| Crystal | Symmetry | System | Method | Remark | Result | measured |
|---|---|---|---|---|---|---|
| stannic oxide | R32, no. 155 | - | PET-OMAD-S (machine-learned potential) | without LO-TO splitting | highest-frequency Γ mode without LO–TO splitting 841 cm^-1 | SnO2 (rutile, P42/mnm): highest zone-centre phonon = 782 cm⁻¹ (single crystal, B2g) |
| Ba2SnTiO6 | P4/mmm, no. 123 | using the Pb2SnTiO6 cell parameters | PBE0 | - | calculated direct gap E_g,dir 4.254 eV | - |
| NaAgSe | I4/mmm, no. 139 | - | MACE-MPA-0 (machine-learned potential) | - | c11 20.90 GPa; c12 20.97 GPa; c13 8.84 GPa; c33 45.69 GPa; c44 0.54 GPa | - |
| PbSrZrSnO6 | P4/mmm, no. 123 | - | HSE06@PBE | - | calculated energy band gap 3.6 eV | - |
| Sc2Ge2Te5 | P-3m1, no. 164 | - | LDA | - | K_0 41 GPa | - |
| NaSr2AsI2 | P-6m2, no. 187 | - | GGA-PBEsol | - | lowest zone-centre optic mode frequency (negative when imaginary) 37.73 cm^-1 | - |
| ScCuZn | Cmcm, no. 63 | - | PET-OMat-S (machine-learned potential) | without LO-TO splitting | highest-frequency Γ mode without LO–TO splitting 224 cm^-1 | - |
| Nb3AsP2 | Cm, no. 8 | ordering with Cm symmetry, 50% of pairs unlike | GGA-PBE | - | formation energy -0.9 eV per atom | - |
| TaNb2V3N6 | Pm, no. 6 | uniaxial strain ε = -1% along [010] | GGA-PBEsol | - | calculated energy band gap 0.0 eV | - |
| Al2Ge4O11 | P-1, no. 2 | uniaxial strain ε = +0.5% along [010] | r²SCAN+D3(BJ) | - | hole eff. mass (directional harmonic avg.) 3.317 m₀; elastic strain energy 0.071 meV atom⁻¹; σ (uniaxial, tension positive) 0.558 GPa | - |
| MgCuO2 | P4mm, no. 99 | at 8 GPa | LDA | - | calculated energy band gap 0.0 eV | - |
| ordered AlP0.75As0.25 | Amm2, no. 38 | - | r²SCAN | - | hole eff. mass (directional harmonic avg.) 0.357 m₀ | - |
| Ge2SiN4 | Cc | +2.4% shear strain between [100] and [010] | PET-OMAD-S (machine-learned potential) | - | elastic strain energy 3.188 meV atom⁻¹; shear component of the stress tensor 3.909 GPa | - |
| Ge2ZnO3 | C2/m, no. 12 | - | LDA | - | volume 13 Å³/atom | - |
| ordered SbTa0.5Nb0.5S4 | - | 2D form, -1% in-plane biaxial strain | PET-OMAD-S (machine-learned potential) | - | lowest zone-centre optic mode frequency (negative when imaginary) 32.91 cm^-1 | - |
| SrSnS3 | Pnma, no. 62 | - | PBE+D3(BJ) | - | electron effective mass m* 0.68 m₀ | - |
| epsilon-dititanium nitride | - | biaxially strained by +0.5% in the (001) plane | PET-OMat-S (machine-learned potential) | - | volume 13 Å³/atom | unstrained Ti2N (P42/mnm): volume = 12.37 Å³/atom (diffraction) |
| YReOs2Si2 | Cmmm | - | GGA-PBE | - | crystallographic density D_x 11.90 g/cm³; ⟨d_NN⟩ 2.575 Å; a-axis length 5.584 Å; b-axis length 9.268 Å; c lattice constant 3.838 Å; average distance from the Os site to its 8 nearest neighbors 2.614 Å | - |
| RuNiCu2Al4 | Pmmm, no. 47 | - | PET-OMat-S (machine-learned potential) | - | K_0 148 GPa | - |
| Pb2TiVS6 | Pmm2, no. 25 | (001) biaxial strain, ε_∥ = +1.6%, ε_⊥ = 0 | LDA | - | ⟨d_NN⟩ 2.355 Å; shortest V–neighbor distance in the first coordination shell 2.054 Å; first-shell V bond distance (max.) 2.054 Å | - |
| Y2Sc2GaN5 | Cm, no. 8 | - | GGA-PBEsol | - | calculated direct gap E_g,dir 1.083 eV | - |
| FeZn13 | C2/m | +0.5% biaxial strain in the (001) plane | GGA-PBEsol | - | calculated energy band gap 0.0 eV | - |
| NbS2 | P-3m1 | +1% biaxial strain in the (0001) plane | GFN1-xTB (tight binding) | - | lowest zone-centre optic mode frequency (negative when imaginary) 129.4 cm^-1 | - |
| Zn3SeTe2 | C2221 | - | GGA-PBEsol | - | formation energy -0.5 eV per atom | - |
| La2PdPtSi4 | Amm2 | - | GGA-PBEsol | - | D(E) averaged from about 0.2 eV below to about 0.2 eV above E_F 0.355 states/eV per atom | - |
| Fe13Ge3 | Pm-3m, no. 221 | - | TPSS | doubtful: it includes the strain energy of another functional's geometry | formation energy -0.1 eV per atom | - |
| HfV3N4 | R-3m, no. 166 | - | GGA-PBEsol | - | crystallographic density D_x 8.746 g/cm³; ⟨d_NN⟩ 2.081 Å; a-axis length 2.985 Å; c lattice constant 28.59 Å; average distance from the V site to its 6 nearest neighbors 2.067 Å | - |
| WSSe | Cm | +0.8% biaxial strain in the (100) plane | PBE+D3(BJ) | - | a-axis length 25.53 Å; b-axis length 3.242 Å; c lattice constant 5.612 Å; crystallographic density D_x 8.644 g/cm³; ⟨d_NN⟩ 2.454 Å; shortest W–neighbor distance in the first coordination shell 2.408 Å | - |
| ordered InTe0.5Se0.5 | - | 2D form, uniaxial ΔL/L_0 = -2% along the in-plane direction orthogonal to a shortest lattice vector | LDA (VWN) | - | calculated direct gap E_g,dir 0.930 eV | - |
| TaAsBr | - | 2D form | GGA-PBEsol | - | calculated energy band gap 0.0 eV | - |
| ordered FeS0.5Se0.5 | P21/m, no. 11 | uniaxial strain ε = -2% along [100] | GGA-PBE | - | volume 15 Å³/atom | - |
| VSnSe4 | - | 2D form, uniaxial ΔL/L_0 = -2% along the in-plane direction orthogonal to a shortest lattice vector | GGA-PBEsol | - | in-plane strain perpendicular to the loading direction 0.472 % | - |